| compound | symmetry | case | theory | remark | highest optical phonon frequency at Γ [1/cm] | lab value |
|---|---|---|---|---|---|---|
| AuZn3 intermetallic | Pm-3m, no. 221 | at the lattice parameters of AuNi3 | HISS | without LO-TO splitting | 263 | - |
| Co7Al intermetallic | Fm-3m, no. 225 | - | HSE | without LO-TO splitting | 346 | - |
| BiInSb2S6 | Cm, no. 8 | - | r²SCAN+D3(BJ) | without LO-TO splitting | 302 | - |
| L12 VRh3 | - | +1.5% uniaxial strain parallel to [111] | HSE | without LO-TO splitting | 255 | - |
| calcite calcium carbonate | - | at 2.5 gigapascals | GGA-PBEsol | without LO-TO splitting | 1447 | CaCO3 (calcite, R-3c): highest zone-centre phonon = 1440 cm⁻¹ (powder, film, micro-Raman) |
| NiSnF6 (nickel tin fluoride) | R-3, no. 148 | at 5 gigapascals | PBEsol+U | without LO-TO splitting | 577 | - |
| WPtAg intermetallic | P4/nmm, no. 129 | biaxially strained by +2.4% in the (001) plane | r²SCAN | without LO-TO splitting | 213 | - |
| Ca2Y6Ga3Si (calcium yttrium gallium silicide) | I4mm, no. 107 | - | r²SCAN | without LO-TO splitting | 251 | - |
| cristobalite-type BPO4 | I-4 | at 8 GPa | r²SCAN | without LO-TO splitting | 1120 | - |
| InGa5Sb5As | P3m1, no. 156 | - | r²SCAN | without LO-TO splitting | 249 | - |
| ZnInSn intermetallic | P4/nmm, no. 129 | at the lattice parameters of ZnInGa | r²SCAN | without LO-TO splitting | 214 | - |
| TaMoC2 (tantalum molybdenum carbide) | R3m, no. 160 | - | SevenNet-0 (machine-learned potential) | without LO-TO splitting | 606 | - |
| CuZn2Ge | Pmm2 | - | PET-OMAD-S (machine-learned potential) | doubtful: it relaxed to a cell whose proportions differ from the given one's by over 8%; without LO-TO splitting | 217 | - |
| tantalum disilicide (TaSi2) | Fddd, no. 70 | applied [100]–[001] shear of +2.25% | GGA-PBEsol | without LO-TO splitting | 423 | - |
| zincblende aluminium nitride | - | uniaxial [110] strain of -3%, laterally clamped | GGA-PBEsol | without LO-TO splitting | 686 | AlN (F-43m): highest zone-centre phonon = 646 cm⁻¹ (film, infrared spectroscopic ellipsometry) |
| Li4SrSb2 (lithium strontium antimonide) | R-3m, no. 166 | applied [1-100]–[0001] shear of +4.5% | HSE | without LO-TO splitting | 396 | - |
| LiAsF6 | Fm-3m | on the lattice of LiPF6 | r²SCAN | without LO-TO splitting | 753 | unstrained LiAsF6 (R-3): highest zone-centre phonon = 712 cm⁻¹ (powder, infrared absorption) |
| Mg2C | Fm-3m | - | r²SCAN | without LO-TO splitting | 415 | - |
| KIO3 | P63 | - | r²SCAN | without LO-TO splitting | 826 | - |
| NiAgTe (nickel silver telluride) | P4/nmm, no. 129 | - | HSE | without LO-TO splitting | 185 | - |
| PtNi2Ga | I-4m2 | - | GGA-PBEsol | without LO-TO splitting | 245 | - |
| InSbS3 | Cmc2_1, no. 36 | +1.2% uniaxial strain parallel to [010] | r²SCAN+D3(BJ) | without LO-TO splitting | 319 | - |
| KLiCu2Br4 | I222 | +0.5% uniaxial strain along [010] | CHGNet 0.3.0 (machine-learned potential) | without LO-TO splitting | 285 | - |
| Nb | Fddd | at 3 GPa | PET-MAD-S 1.6 (machine-learned potential) | without LO-TO splitting | 205 | - |
| Li3H2F | Immm, no. 71 | - | HSE | without LO-TO splitting | 1037 | - |
| SrCaLa4In2N2 | I4/mmm, no. 139 | +1.2% uniaxial strain parallel to [110] | CHGNet 0.3.0 (machine-learned potential) | without LO-TO splitting | 212 | - |
| Y2GeS | R-3m, no. 166 | - | GGA-PBEsol | without LO-TO splitting | 256 | - |
| CsNa2Au3Bi2 | R-3m | - | GGA-PBEsol | doubtful: it relaxed to a cell whose proportions differ from the given one's by over 8%; without LO-TO splitting | 169 | - |
| AgZn2GaSe4 | I-42m | +1.2% uniaxial strain along [110] | GGA-PBEsol | without LO-TO splitting | 245 | - |
| SiGe | P3m1 | - | HSE | without LO-TO splitting | 422 | Si0.5Ge0.5 (diamond-type random alloy, Fd-3m): highest zone-centre phonon = 490 cm⁻¹ (film, 300 K, Raman scattering) |
| Be2ZnCdTe4 (beryllium zinc cadmium telluride) | Pc, no. 7 | - | SevenNet-0 (machine-learned potential) | without LO-TO splitting | 426 | - |
| IrPt2Zn intermetallic | P4/mmm, no. 123 | - | PET-MAD-S 1.6 (machine-learned potential) | without LO-TO splitting | 198 | - |